DFT results

According to r²SCAN, tetragonal WPt2Cu (space group No. 123) has a volume of 14.4 Å³ per atom. At the r2SCAN+D3(BJ)-ATM level, monoclinic TiSn2TaS8 (space group No. 10) shows a volume of 21.9 Å³ per atom. At the GGA-PBEsol level, monoclinic La3InSn3 (space group No. 12) shows a volume of 29.5 Å³ per atom. According to SevenNet-0 (machine-learned potential), Ca3ScTi2O9 (space group P-3m1) has a volume of 12.5 Å³ per atom. According to r²SCAN, hexagonal Ba3Sr2CaO6 (space group No. 189) has a volume of 18.2 Å³ per atom. At the GFN1-xTB (tight binding) level, monoclinic GaAl4BP6 (space group No. 8) shows a volume of 19.9 Å³ per atom. At the GGA-PBEsol level, tetragonal MgIr2O6 (space group No. 136) shows a volume of 10.5 Å³ per atom. According to MACE-MPA-0 (machine-learned potential), rhombohedral BaPd2Au (space group No. 166) has a volume of 25.8 Å³ per atom. According to SevenNet-0 (machine-learned potential), tetragonal Nb6MoCr (space group No. 139) has a volume of 17.3 Å³ per atom. At the r2SCAN+D3(BJ) level, rhombohedral ordered Ba0.5Sr0.5Te (space group No. 166) shows a volume of 40.0 Å³ per atom. According to EAM (force field), monoclinic Co4PdNi3 (space group No. 12) has a volume of 11.6 Å³ per atom. According to r²SCAN, orthorhombic TaPt2Si3 (space group No. 26) has a volume of 15.2 Å³ per atom. According to PBE0, monoclinic Cs2CaZn2S4 (space group No. 12) has a volume of 27.0 Å³ per atom. At the PET-MAD-S 1.6 (machine-learned potential) level, trirutile-type Li2GeF6 shows a volume of 10.1 Å³ per atom. Measurements on Li2GeF6 (P321) find a volume of 10.48 Å³/atom (diffraction). According to PET-OMAD-S (machine-learned potential), Ti2NbAl3 (space group P-3m1) has a volume of 16.1 Å³ per atom. At the HSE06 level, monoclinic InAl2PSb2 (space group No. 8) shows a volume of 28.0 Å³ per atom. According to PET-OMat-S (machine-learned potential), tetragonal Mg2HgZnSe4 (space group No. 82) has a volume of 27.0 Å³ per atom. According to SG4, tetragonal RuNbO4 (space group No. 113) has a volume of 10.9 Å³ per atom. According to MEAM (force field), rhombohedral Co6Pd (space group No. 166) has a volume of 11.7 Å³ per atom. According to HSE06, monoclinic ordered Ge0.75Si0.25 (space group No. 11) has a volume of 22.1 Å³ per atom. According to r²SCAN, Ag3Cu2 (space group R-3m) has a volume of 15.1 Å³ per atom. According to PET-OMAD-S (machine-learned potential), tetragonal Hf2Al (space group No. 140) has a volume of 19.8 Å³ per atom. At the PET-OMat-S (machine-learned potential) level, monoclinic InAl2N3 (space group No. 9) shows a volume of 12.2 Å³ per atom. At the HSE06 level, orthorhombic ordered Cd0.75Hg0.25S (space group No. 38) shows a volume of 25.7 Å³ per atom.